| Compound | Space group | System | Theory | Remark | Result | measured |
|---|---|---|---|---|---|---|
| Pd2LaSi | R-3m, no. 166 | - | HISS | - | C13 81.57 GPa; C33 134.0 GPa; C44 14.87 GPa; Poisson's ratio ν_H in the Hill approximation 0.392; longitudinal sound speed in the polycrystalline material 4.208 km/s; polycrystalline transverse sound velocity 1.771 km/s | - |
| TaNbSi2C4 | P3m1, no. 156 | -1.6% uniaxial strain parallel to [11-20] | PBEsol | - | atomic volume 12 A^3/atom | - |
| BiLiTe2 | R-3m, no. 166 | - | PBEsol | - | C33 50.44 GPa; C44 21.85 GPa; Poisson's ratio ν_H in the Hill approximation 0.250; longitudinal sound speed in the polycrystalline material 3.006 km/s; polycrystalline transverse sound velocity 1.735 km/s; Debye characteristic temperature from elastic data 188.0 K | - |
| AlAsO4 | Cmmm, no. 65 | - | r2SCAN | without LO-TO splitting | highest Γ-point phonon frequency 856 cm-1 | - |
| Pt2Au3 | R-3m | -2% biaxial strain in the (0001) plane | OFR2 | - | mean density of states in a window of roughly ±0.2 eV centred on E_F 0.427 states/eV per atom; E(ε) − E(0) 13.40 meV per atom; mean in-plane stress (negative in compression) -6.880 GPa | - |
| VHf3C4 | Pmmm, no. 47 | cell parameters taken from Hf3TaC4 | LDA | - | mean density of states in a window of roughly ±0.2 eV centred on E_F 0.341 states/eV per atom | - |
| MgHf5 | P4/mmm, no. 123 | - | PBEsol | - | lowest optical phonon frequency at Γ (imaginary shown as negative) 46.73 cm-1 | - |
| Nb3Au2 | I4/mmm | +2.4% biaxial strain in the (001) plane | LDA | - | mean density of states in a window of roughly ±0.2 eV centred on E_F 0.650 states/eV per atom; E(ε) − E(0) 18.19 meV per atom; mean in-plane stress (negative in compression) 7.119 GPa | - |
| Mg2YFe2 | I4/mmm | - | LAK | - | E_form 0.3 eV atom⁻¹ | - |
| Cd2MgBeTe4 | P-42m, no. 111 | biaxial ε_∥ = -0.8%, (001) plane | PBEsol | - | calculated band-gap energy 1.5 eV | - |
| NbLaS4 | P2/c, no. 13 | - | HSE06 | without LO-TO splitting | highest Γ-point phonon frequency 430 cm-1 | - |
| Cs2FCl | R-3m, no. 166 | - | SevenNet-0 (machine-learned potential) | - | E_form -2.3 eV atom⁻¹ | - |
| Si7C | P-4m2 | +1% biaxial strain in the (001) plane, other dimensions held | M06-SX | doubtful | calculated band-gap energy 0.3 eV | - |
| LuSbO4 | P2/c, no. 13 | - | r2SCAN | - | calculated lowest direct bandgap 3.180 eV | - |
| GaAlP2 | R3m | +1.5% biaxial strain in the (0001) plane, other dimensions held | N12 | - | lowest optical phonon frequency at Γ (imaginary shown as negative) 107.9 cm-1 | - |
| Au2ReTi3 | P4/mmm, no. 123 | - | HSE06 | - | bulk modulus B_0 155 GPa | - |
| In5Mg3Pt4 | P-43m, no. 215 | - | r²SCAN+rVV10 | - | mean density of states in a window of roughly ±0.4 eV centred on E_F 0.426 states/eV per atom | - |
| LaSF | P63/mmc, no. 194 | - | PET-MAD-S 1.6 (machine-learned potential) | - | atomic volume 20 A^3/atom | LaSF (P4/nmm): volume = 18.96 Å³/atom (diffraction) |
| Cr5S4 | I4/m, no. 87 | cell parameters taken from V5S4 | r2SCAN | doubtful; without LO-TO splitting | highest Γ-point phonon frequency 362 cm-1 | - |
| NiNa2O2 | P-3m1, no. 164 | - | HSE06 | - | calculated band-gap energy 0.0 eV | - |
| Mg3PCl3 | Pm-3m, no. 221 | - | PBEsol | - | VRH shear modulus G 37.35 GPa; VRH-averaged elastic modulus E 91.70 GPa; C11 112.1 GPa; C12 28.15 GPa; C44 34.54 GPa | - |
| ordered Sc2Te2.5S0.5 | P-1, no. 2 | - | HSE06 | - | Sc2S3–Sc2Te3 mixing energy (C2/c endmembers as reference) 33.7 meV per atom | - |
| AuNiSr2P2 | P-6m2, no. 187 | - | r2SCAN | - | E_form -1.0 eV atom⁻¹ | - |
| ZnHgMg2Te4 | Pmm2, no. 25 | biaxial ε_∥ = -0.8%, (100) plane | r2SCAN | without LO-TO splitting | highest Γ-point phonon frequency 264 cm-1 | - |
| Cd2YAsO6 | R3, no. 146 | cell parameters taken from YCd2SbO6 | DD-r²SCANH | - | calculated band-gap energy 3.8 eV | - |
| Na2KSbO4 | I-42m, no. 121 | - | PBEsol | doubtful | hole conductivity effective mass (directional harmonic mean) 4.381 m0 | - |
| AuBaO2 | P63/mmc, no. 194 | - | PBEsol | without LO-TO splitting | highest Γ-point phonon frequency 692 cm-1 | - |
| Nb3C2 | R-3c | - | PBEsol | - | electron-phonon resistivity at 300 K 42 μΩ-cm | - |
| TiPbK2Te4 | P2/m, no. 10 | - | HSE06 | - | E_form -0.8 eV atom⁻¹ | - |
| AgAlSTe | I212121 | - | MACE-MPA-0 (machine-learned potential) | - | atomic volume 27 A^3/atom | - |
| NiPt2Fe | P4/mmm, no. 123 | -1.5% uniaxial strain parallel to [001] | r2SCAN | - | net magnetic moment μ 1.3 μB/atom | - |
| Li3Ti2Hf | P4/mmm, no. 123 | - | r2SCAN | without LO-TO splitting | highest Γ-point phonon frequency 421 cm-1 | - |